DFT results

Mn2InWO6 (P1) / r2SCAN+U / cell volume per atom 11.8 Å³ per atom
MnHf2S4 (Fd-3m) / r2SCAN meta-GGA / cell volume per atom 20.6 Å³ per atom
R-Nb2O5 (C2/m) / r2SCAN+rVV10 / cell volume per atom 13.9 Å³ per atom [measured: volume 14.64 Å³/atom (diffraction)]
BaTi8O16 (C2/c) / r2SCAN+U / cell volume per atom 12.3 Å³ per atom